Simulation summary

rock-salt RbCl (Fm-3m), at 1.5 GPa by MS2 -> calculated minimum direct band gap 5.862 eV [experiment: RbCl (rocksalt, Fm-3m) at ambient pressure: band gap = 8.2 eV (80 K, direct, Γ15(3/2)-Γ1 interband threshold, optical absorption)]
Sn3S5Se (P3m1) by HSE06@PBE -> calculated minimum direct band gap 1.917 eV
HfSnO4 (Cmmm), (001)-plane biaxial strain: +0.5% by hybrid DFT (HSE06) -> calculated minimum direct band gap 4.045 eV
1T-SnSe2 (P-3m1), -1% biaxial strain in the (0001) plane by HSE06@PBE -> calculated minimum direct band gap 1.763 eV [experiment: unstrained SnSe2 (P-3m1): smallest direct gap = 1.62 eV (optical measurement)]
Al4Sb3P (P-43m), -1% biaxial strain in the (001) plane by DFT (PBEsol) -> calculated minimum direct band gap 0.782 eV
ScAlN2 (P3m1), lattice fixed to that of InAlN2 by GW (G₀W₀@PBE) -> calculated minimum direct band gap 4.448 eV
Cd5ZnS3Se3 (P3m1), -0.5% biaxial strain in the (0001) plane by HSE06@PBE -> calculated minimum direct band gap 1.468 eV
PbHfO3 (P4mm) by DFT (PBE) -> calculated minimum direct band gap 2.678 eV [experiment: PbHfO3 (perovskite, Pbam): band gap = 3.4 eV (optical measurement)]
ZnV2O6 (C2), at 20 GPa by HSE06+D3(BJ) -> calculated minimum direct band gap 3.521 eV [experiment: ZnV2O6 (C2/m) at ambient pressure: smallest direct gap = 2.6 eV (powder, diffuse reflectance)]
Pb2OF5 (C2/m) by hybrid DFT (HSE06) -> calculated minimum direct band gap 2.587 eV
MgSeO4 (Cmcm) by hybrid DFT (HSE06) -> calculated minimum direct band gap 5.275 eV
Na6PBi (P-6m2) by PBEsol0 -> calculated minimum direct band gap 0.979 eV